Computed values

Q: What does DFT-LDA give for PbGeSi6 in Cm?
A: The V/N is 21.6 Å³/atom.

Task: estimate the optB88-vdW result for GaBP$_2$ in P3m1.
Answer: V/N 16.1 Å³/atom

Task: estimate the DFT (PBEsol) result for silver thioaluminate in P3m1 (biaxially strained by -1% in the (10$\bar{1}$0) plane).
Answer: V/N 17.7 Å³/atom
Experiment gives unstrained AgAlS2 (P3m1) a volume of 18.14 Å³/atom (diffraction).

Q: What does rVV10 give for AsCl$_2$Br in P1 (under 4 GPa)?
A: The V/N is 24.9 Å³/atom.